Calculated properties

[PBEsol] CaWS4 in I4_1/a, No. 88: formation energy = -0.88 eV per atom
[r²SCAN+D4] Ga2SeS in R3m, No. 160, +1% biaxial strain parallel to (0001): mean electron effective mass = 0.19 electron masses
[r2SCAN] FeCu3F7 in Cmmm (remark: doubtful: the cells may be in different spin or electronic states, so their differences needn't come from the stated change): net magnetic moment = 0.55 μB per atom
[r2SCAN] In2GaP2As in Cm: longitudinal speed of sound in a polycrystal = 4.947 km/s, transverse speed of sound in a polycrystal = 2.783 km/s, elastic Debye temperature = 316.8 K
[LDA] MoNbS4 in Pmmn, No. 59 (remark: doubtful: it includes the strain energy of another functional's geometry): formation energy = -1.22 eV per atom
[r2SCAN] HgCdSTe in R3m, No. 160: volume = 30.5 Å³ per atom
[PBEsol] Ti2Co2Pd2GaAl in P-4m2, No. 115, keeping the Mn2Co2Pd2GaAl lattice: density of states within about 0.2 eV of the Fermi level = 0.869 states/eV per atom, spin polarisation near the Fermi level = -4.36 %, largest spin moment on one atom = 0.258 μB
[rVV10] C16H8F2N2S2 in P2_1/c, No. 14: density = 1.640 g/cm³, mean distance to the nearest neighbour = 1.242 Å, lattice constant a = 8.065 Å, lattice constant b = 6.064 Å, lattice constant c = 14.05 Å, β of the conventional cell = 103.1 °
[PBEsol] V2GeO6 in C2/m, No. 12, NM calculation: volume = 10.0 Å³ per atom
[RS-DDH] C16H8F6O6S2 in P-1, at 3 GPa: calculated band gap = 3.87 eV
[r2SCAN] Bi2RuAlO6 in R-3, +1.5% biaxial strain in the (0001) plane: density of states within about 0.2 eV of the Fermi level = 0.426 states/eV per atom, spin polarisation near the Fermi level = -99.96 %, largest spin moment on one atom = 0.759 μB, energy relative to the unstrained cell = 6.217 meV/atom, mean in-plane stress, positive in tension = 5.851 GPa
[HSE12] BiTe (bismuth monotelluride) in P6_3/mmc, No. 194: mean Fermi velocity = 6.048 10⁵ m/s
[PBEsol] MgLuCu2 in Fm-3m, No. 225: formation energy = -0.17 eV per atom
[r²SCAN+SOC] Sb3Te4 in P6_3/m, No. 176 (remark: doubtful: it includes the strain energy of another functional's geometry): formation energy = 0.06 eV per atom
[PET-OMat-S (machine-learned potential)] AgCu2PTe4 in Ama2, No. 40: transverse speed of sound in a polycrystal = 1.370 km/s, elastic Debye temperature = 152.4 K
[HISS] Hf3ZrO8 in Amm2, +2% biaxial strain in the (001) plane: calculated band gap = 6.62 eV
[LDA] Sn2H7N3O2 in P-1, No. 2: mean electron effective mass = 1.10 electron masses
[r2SCAN] HfZr3O8 in C2/m, No. 12: hole mass (harmonic mean over directions) = 1.942 m_e
[optB88-vdW] Ta7Mo in R-3m, No. 166: volume = 17.8 Å³ per atom
[MS0] MgAl in C2/m, No. 12, keeping the MgGa lattice: density of states within about 0.2 eV of the Fermi level = 0.427 states/eV per atom
[rev-vdW-DF2] CaAuBi in P6_3/mmc, No. 194: shear modulus (Hill average) = 11.13 GPa, Young's modulus (Hill average) = 30.94 GPa, elastic constant C11 = 95.63 GPa, elastic constant C12 = 86.56 GPa, elastic constant C13 = 19.60 GPa, elastic constant C33 = 46.82 GPa
[optB88-vdW] VW4S6Se4 in P3m1, No. 156: net magnetic moment = 0.04 μB per atom
[PBEsol] VS (vanadium(II) sulfide) in Fm-3m, No. 225 (remark: not the ground state): volume = 14.1 Å³ per atom [experiment: VS (P63/mmc): volume = 14.21 Å³/atom (diffraction)]
[rVV10] C7H5N3O6 in P-1 (remark: doubtful: the cell isn't fully relaxed): volume = 10.1 Å³ per atom [experiment: volume = 10.99 Å³/atom (293 K, diffraction)]
[r2SCAN] Cd3Al2P4 in C2/c, No. 15: bulk modulus = 51 GPa
[LAK] K2MnS2 in Ibam, No. 72: largest spin moment on one atom = 4.366 μB [experiment: ordered moment = 2.279 μB (orthorhombic K2MnS2 type, single crystal, for Mn, 4 K, single-crystal neutron diffraction)]
[TASK] Sc4Ru3Pd in Cmmm, No. 65: density of states within about 0.2 eV of the Fermi level = 0.442 states/eV per atom
[MACE-MPA-0 (machine-learned potential)] CoPd2Ni4 in R3m, No. 160: volume = 12.4 Å³ per atom
[HSE06] Ir2In5 in C2/c: calculated band gap = 0.00 eV
[PET-OMat-S (machine-learned potential)] Pt3CuZn4 in Cmcm, No. 63: formation energy = -0.46 eV per atom
[PET-OMat-S+D3(BJ) (machine-learned potential)] In2Ga3As3Sb2 in R3m, No. 160, uniaxially strained by +1.5% along [0001]: energy relative to the unstrained cell = 1.760 meV/atom, uniaxial stress, positive in tension = 1.344 GPa
[mBEEF] MgSc4Al5 in P4/mmm, -1.5% biaxial strain in the (001) plane: density of states within about 0.2 eV of the Fermi level = 0.525 states/eV per atom